[PBEsol] TiTaCSi (R3m): density of states within about 0.2 eV of the Fermi level = 0.588 states/eV per atom, mean Fermi velocity = 4.352 10⁵ m/s
[PBE] CsO (Fm-3m), at 1 GPa: density of states within about 0.2 eV of the Fermi level = 2.339 states/eV per atom, mean Fermi velocity = 2.215 10⁵ m/s, enthalpy relative to the Immm structure = 523.9 meV/atom
[PBEsol] PdPtNi2 (Cmmm): density of states within about 0.2 eV of the Fermi level = 1.578 states/eV per atom, mean Fermi velocity = 2.591 10⁵ m/s, spin polarisation near the Fermi level = -60.05 %, largest spin moment on one atom = 0.712 μB, Drude plasma energy (mean over directions) = 6.409 eV, resistivity times mean free path, ρλ (mean over directions) = 5.088 10⁻¹⁶ Ω m²
[r2SCAN] ThAu2Al2 (P4/nmm), +1.5% biaxial strain parallel to (110): density of states within about 0.2 eV of the Fermi level = 0.368 states/eV per atom, energy relative to the unstrained cell = 5.575 meV/atom, mean in-plane stress, positive in tension = 2.857 GPa
[optB86b-vdW] Ta2TiVC4 (C2/m), ε_[010] = +1.2%, uniaxial: density of states within about 0.2 eV of the Fermi level = 0.422 states/eV per atom
[r2SCAN] Rb2Sn2H5Br (P4/mmm) (remark: doubtful): density of states within about 0.2 eV of the Fermi level = 0.062 states/eV per atom
[PBEsol] awaruite (FeNi3): density of states within about 0.2 eV of the Fermi level = 0.710 states/eV per atom, mean Fermi velocity = 3.388 10⁵ m/s, spin polarisation near the Fermi level = -58.72 %, largest spin moment on one atom = 2.863 μB; vs experiment: ordered moment = 2.97 μB (for Fe, neutron diffraction)
[PBE+D3(BJ)] LuNbSe6 (Pm), at p = 2 GPa: density of states within about 0.2 eV of the Fermi level = 0.244 states/eV per atom
[PBE] NiCu2Zn (P4/mmm): density of states within about 0.2 eV of the Fermi level = 0.279 states/eV per atom, mean Fermi velocity = 6.339 10⁵ m/s
[BLYP] BiP3Se2Te4 (Imm2): density of states within about 0.2 eV of the Fermi level = 0.531 states/eV per atom
[rev-vdW-DF2] 1T-PtSe2 (P-3m1), -3% biaxial strain in the (0001) plane: density of states within about 0.2 eV of the Fermi level = 0.144 states/eV per atom, energy relative to the unstrained cell = 19.66 meV/atom, mean in-plane stress, positive in tension = -4.675 GPa
[PBEsol] MnPt (P4/mmm) (remark: not the ground state): density of states within about 0.2 eV of the Fermi level = 0.577 states/eV per atom, mean Fermi velocity = 4.972 10⁵ m/s, spin polarisation near the Fermi level = -11.43 %, shear modulus (Hill average) = 75.50 GPa, Young's modulus (Hill average) = 198.2 GPa, elastic constant C11 = 266.5 GPa
[PBEsol] CoNi3Ge2Si2 (Pm), [010] axis strained by +3%, remaining dimensions unchanged: density of states within about 0.2 eV of the Fermi level = 0.317 states/eV per atom, energy relative to the unstrained cell = 6.371 meV/atom, uniaxial stress, positive in tension = 5.487 GPa
[r2SCAN] Ag3In4Sb (Pm): density of states within about 0.2 eV of the Fermi level = 0.335 states/eV per atom
[SCAN] Co2Ni3Cu3 (P4mm), +2% biaxial strain parallel to (110): density of states within about 0.2 eV of the Fermi level = 0.706 states/eV per atom, spin polarisation near the Fermi level = -59.59 %, largest spin moment on one atom = 1.890 μB
[PBEsol] RuWN2 (R-3m), in the unit cell of TiWN2: density of states within about 0.2 eV of the Fermi level = 0.908 states/eV per atom, mean Fermi velocity = 3.425 10⁵ m/s
[RPBE] Sc2SeTe2 (P-6m2), -2% biaxial strain parallel to (0001) (remark: doubtful): density of states within about 0.2 eV of the Fermi level = 0.048 states/eV per atom
[rev-vdW-DF2] NbNI (P-6m2): density of states within about 0.2 eV of the Fermi level = 0.695 states/eV per atom
[r2SCAN] Y6PbSn (P4/mmm): density of states within about 0.2 eV of the Fermi level = 1.549 states/eV per atom
[rev-vdW-DF2] TaReTe4 (P-6m2), at p = 4 GPa: density of states within about 0.2 eV of the Fermi level = 0.821 states/eV per atom
[PBE] Rh3Cu3In2 (R-3m): density of states within about 0.2 eV of the Fermi level = 0.721 states/eV per atom
[LDA] TiPtSe4 (P-3m1), -2% biaxial strain parallel to (0001): density of states within about 0.2 eV of the Fermi level = 0.280 states/eV per atom
[PW91] TaMoN2 (P-6m2): density of states within about 0.2 eV of the Fermi level = 0.465 states/eV per atom, mean Fermi velocity = 4.682 10⁵ m/s
[PBEsol] Pt6SnSi2 (P-62m): density of states within about 0.2 eV of the Fermi level = 0.206 states/eV per atom
[PBEsol] KAu5 (P6/mmm): density of states within about 0.2 eV of the Fermi level = 0.217 states/eV per atom
[LDA] CdMnTe2 (P-3m1): density of states within about 0.2 eV of the Fermi level = 0.361 states/eV per atom, mean Fermi velocity = 4.091 10⁵ m/s, spin polarisation near the Fermi level = 0.86 %, largest spin moment on one atom = 4.499 μB
[PBEsol] PtPdFe2 (C2/m): density of states within about 0.2 eV of the Fermi level = 0.822 states/eV per atom, mean Fermi velocity = 3.536 10⁵ m/s, spin polarisation near the Fermi level = -58.55 %, largest spin moment on one atom = 2.847 μB
[r2SCAN] NiMo2 (P-3m1), in the unit cell of NiAl2: density of states within about 0.2 eV of the Fermi level = 1.049 states/eV per atom
[PBE] In2AlGaSe6 (R3) (remark: doubtful): density of states within about 0.2 eV of the Fermi level = 0.018 states/eV per atom
[LDA] TaIrSi2 (Pmn21), +3% biaxial strain in the (001) plane: density of states within about 0.2 eV of the Fermi level = 0.458 states/eV per atom
[r2SCAN] TaNbN (P3m1): density of states within about 0.2 eV of the Fermi level = 0.369 states/eV per atom, mean Fermi velocity = 6.588 10⁵ m/s
[PBEsol] Co2ZrSi2 (I4/mmm): density of states within about 0.2 eV of the Fermi level = 0.512 states/eV per atom